First-principles data

Calculations on LiGeBiTe₃ (No. 156) with GGA-PBEsol yield a calculated VBM–CBM gap of 0.79 eV.
With v2-sregTM, we obtain for the (010) surface of CuI2Br (P21/m) (11.9 Å film) (remark: doubtful: a missing or small moment may come from starting with too little spin, or none) a calculated VBM–CBM gap of 0.00 eV.
Calculations on Fe₄Co (010) (No. 69) (d_slab = 5.9 Å) with PBEsol+DMFT yield a calculated VBM–CBM gap of 0.00 eV.
Calculations on Lu₂TlF₇ (No. 65) with r²SCAN+SOC yield a calculated VBM–CBM gap of 5.09 eV.
Calculations on Ir2AgPt3Ni2Al8 (Amm2) with GGA-PBEsol yield a calculated VBM–CBM gap of 0.00 eV.
Calculations on the (100) surface of Ru2PtCuAl2 (Cmmm) (8.3 Å film) with HSE yield a calculated VBM–CBM gap of 0.00 eV.
With HSE, we obtain for the (100) surface of CaPdGa2Ge (I4mm) (8.2 Å film) a calculated VBM–CBM gap of 0.00 eV.
With HSE, we obtain for V₅Ir₄Pt (No. 123) a calculated VBM–CBM gap of 0.00 eV.
With HSE, we obtain for CaCo₂Sb₂ (100) (No. 139) (d_slab = 8.5 Å) a calculated VBM–CBM gap of 0.00 eV.
With HSE06+D3(BJ), we obtain for a sheet of HfTiSSe3 (Pm) (1 layer) a calculated VBM–CBM gap of 0.67 eV.
Calculations on the (100) surface of Y4CSn2 (I4/mmm) (11.8 Å film) with HISS yield a calculated VBM–CBM gap of 0.00 eV.
Calculations on CaMg₃ (101̄1) (No. 194) (d_slab = 7.9 Å) with GGA-PBEsol yield a calculated VBM–CBM gap of 0.00 eV.
Calculations on Al₃InN₄ (No. 38) with M06-SX yield a calculated VBM–CBM gap of 3.66 eV.
With HSEsol, we obtain for Cd₂HgS₂Se (010) (No. 44) (d_slab = 6.3 Å) a calculated VBM–CBM gap of 2.00 eV.
With HSE, we obtain for NbMoW2 (Imm2) a calculated VBM–CBM gap of 0.00 eV.
With HSE, we obtain for the (100) surface of NaO2Cl (C2/c) (11.6 Å film) a calculated VBM–CBM gap of 4.62 eV.
Calculations on InGa₄N₅ (No. 1) with r²SCAN yield a calculated VBM–CBM gap of 1.39 eV. Measurements on InGa4N5 (alloy, P63mc) find a band gap of 2.58 eV (film, 51 nm, band-edge photoluminescence peak).
With HSE, we obtain for RbScO₂ (110) (No. 122) (d_slab = 4.2 Å) a calculated VBM–CBM gap of 3.70 eV.
With HISS, we obtain for HfCo₄As₂ (100) (No. 136) (d_slab = 10.4 Å) a calculated VBM–CBM gap of 0.00 eV.
With r²SCAN+D3(BJ), we obtain for Cu₈In (100) (No. 139) (d_slab = 15.5 Å) a calculated VBM–CBM gap of 0.00 eV.
Calculations on TaCrGe (101̄0) (No. 189) (d_slab = 11.6 Å) with PBEsol+DMFT yield a calculated VBM–CBM gap of 0.00 eV.
Calculations on ilmenite-type MgGeO₃ (101̄1) (d_slab = 4.1 Å) with HSE yield a calculated VBM–CBM gap of 4.45 eV. In the lab, bulk MgGeO3 (Pbca) shows an optical gap of 5.68 eV (polycrystal, 295 K, diffuse reflectance).
With GGA-PBEsol, we obtain for Pd₂AgSb (No. 225) a calculated VBM–CBM gap of 0.00 eV.
With GGA-PBEsol, we obtain for the (110) surface of Sc2GaTe (Cmcm) (8.0 Å film) a calculated VBM–CBM gap of 0.00 eV.